Simulation summary

In the lab, BaCoO3 (BaNiO3 type, P63/mmc) shows a density of 6.1 g/cm³. According to r²SCAN, BaCoO₃ [R3̄m, rhombohedral] has a density of 6.47 g/cm3, an energy above the convex hull of competing phases of 61 meV atom⁻¹, an energy of cohesion of 5.05 eV atom⁻¹ and a total DOS at the Fermi energy of 0.51 per eV per atom.
In the lab, LuMnSi (Pnma) shows a volume of 17.65 Å³/atom (diffraction). At the r²SCAN level, LuMnSi [P4/nmm] shows a cell volume per atom of 18.0 A^3/atom.
According to r²SCAN+rVV10, KRh₃Te₃ [P31m, trigonal] has an E_form of -0.35 eV atom⁻¹.
As measured, NiO (Fm-3m) has a bulk modulus of 189 GPa. At the GGA-PBE level, rock-salt NiO shows a K_0 of 194 GPa.